(100)-oriented Ga2Al3P2As3 surface [Imm2, #44], 4.0 Å film by DFT (PBEsol) => surface energy 0.7 J/m2
LaNiZn [P-62m, #189] by DFT (PBE) => lattice constant a 7.285 Å, lattice constant c 3.942 Å, density 7.231 g/cm³, mean distance to the nearest neighbour 2.771 Å, shortest distance between two atoms 2.581 Å; vs observed: a = 7.285, c = 3.938 Å (single crystal, single-crystal diffraction)
(100)-oriented ordered Hf0.5Zr0.5O2 surface [I-4m2, #119], 4.0 Å film by DFT (PBE) => surface energy 0.8 J/m2
KBi2 [I41/amd, #141], Sr incorporated on the K sublattice (Sr_K), under +3.6% of biaxial strain in the (001) plane, 6.25% Sr by DFT (PBEsol) (remark: doubtful) => density of states within about 0.4 eV of the Fermi level 0.330 states/eV per atom
CoPt [R-3m], (11-20) surface, 9.3 Å film by DFT (r2SCAN) => net magnetic moment 1.1 μB/atom
TaMoSe4 [P-3m1, #164], Bi incorporated on the Se sublattice (Bi_Se) (site 1 of 4), 12.5% Bi by rev-vdW-DF2 => lattice constant a 3.347 Å, lattice constant c 26.90 Å, mean distance from the doped site to its 3 nearest neighbours 3.085 Å, change in volume per atom 2.042 %
InGa2Se3 [Cm, #8], 2D form, 1 layer by HSE06@PBE => calculated smallest direct gap 2.596 eV
SrFI [P4/nmm, #129], 2D form, 2 layers by PBE+D3(BJ) => mean electron effective mass 0.36 m_e
ordered Si0.5Ge0.25Sn0.25 [Pmm2, #25] by DFT (PBEsol) => lattice constant a 4.053 Å, lattice constant b 4.079 Å, lattice constant c 5.795 Å, density 4.291 g/cm³, mean distance to the nearest neighbour 2.450 Å, mean distance from Si to its 4 nearest neighbours 2.450 Å
(100)-oriented VMoNi4 surface [C2/m, #12], 4.2 Å film by DFT (PBE) => work function 4.7 eV
AlCl3 [C2/m, #12], 2D form, 2 layers by hybrid DFT (HSE06) => electron affinity 2.0 eV
Ta2O5 [Cmmm, #65], Mo incorporated on the Ta sublattice (Mo_Ta), 1 in 8 by DFT (PBEsol) (remark: doubtful: differences from other cells or methods may come from unequal k-meshes, smearings or other settings) => largest spin moment on one atom 0.381 μB
W2Mo [Fmmm, #69] by DFT (PBEsol) => density of states within about 0.4 eV of the Fermi level 0.534 states/eV per atom
Hf4CN3 [Pm-3m] by PET-OMAD-S (machine-learned potential) => energy of mixing from HfN and HfC in the Fm-3m structure -51.66 meV/atom
KTiPBr2 [P-6m2], Sn substituting for P, 1 in 7 by DFT (r2SCAN) => substitution energy 0.7 eV
1T-PtSe2 [P-3m1], sheet, 2 layers by PBE+D3(BJ) => electron affinity 4.6 eV
Ag [R-3m], (0001) surface, 21.0 Å film by DFT (PBEsol) => calculated band gap 0.0 eV; vs observed: bulk Ag (Fm-3m): band gap = 0 eV (a metal, no gap)
(001)-oriented Ta2NbGe6 surface [C222, #21], 13.6 Å film by SevenNet-0 (machine-learned potential) => surface energy 1.1 J/m2
ordered Sn0.5Ge0.5O2 [I41md, #109] by MS2 (remark: doubtful: it includes the strain energy of another functional's geometry) => formation energy -1.7 eV/atom
(100)-oriented In3PAsSb surface [Imm2, #44], 6.5 Å film by DFT (PBE) => electron affinity 4.4 eV
ScAlCl6 [R-3], Hg substituting for Al, 1 in 4 by DFT (PBE) => lattice constant a 6.284 Å, lattice constant c 16.88 Å, mean distance from the doped site to its 6 nearest neighbours 2.626 Å, change in volume per atom 3.125 %
(001)-oriented MnP-type NiGe surface, 5.7 Å film by DFT (PBE) => density of states within about 0.2 eV of the Fermi level 0.553 states/eV per atom
CoCuSi2, slab model of the (010) surface, about 11 Å thick (on the ordered crystal's own axes), with Au for the outermost Cu by DFT (PBEsol) => work function 4.3 eV
RhCuAg2 [Cmmm, #65] by DFT (PBEsol) => calculated band gap 0.0 eV
δ-GaSe, 2D form, 1 layer by HSE06@PBE => calculated smallest direct gap 3.002 eV; vs observed: GaSe (P63mc): band gap = 3.5 eV (film, 1 layer, 77 K, scanning tunnelling spectroscopy)
(100)-oriented ordered Zr0.5Ti0.5O2 surface [Pmn21, #31], 7.9 Å film by rigid-ion Morse (force field) => surface energy 0.9 J/m2
ordered TiGa0.5Al0.5 [Pmmm, #47] by DFT (PBEsol) => lattice constant a 2.799 Å, lattice constant b 3.976 Å, lattice constant c 5.538 Å, density 5.185 g/cm³, mean distance to the nearest neighbour 2.760 Å, shortest distance between two atoms 2.751 Å
rock-salt ScS [Fm-3m], N substituting for S, 1 in 16 by DFT (PBEsol) => density of states within about 0.4 eV of the Fermi level 0.494 states/eV per atom
MnP-type ZrTe [Pnma, #62] by rVV10 => density of states within about 0.2 eV of the Fermi level 0.426 states/eV per atom
Li3AlGa2S6 [C2, #5], 2D form, 3 layers by PBE+D3 => ionization energy 6.7 eV
SnO [Pmn21, #31] by SCAN (remark: doubtful: it includes the strain energy of another functional's geometry) => formation energy -1.3 eV/atom; vs observed: SnO (romarchite, P4/nmm): formation enthalpy = -285.8 kJ/mol
Ge3STe2 [Cm, #8] by DFT (PBEsol) => bulk modulus 46 GPa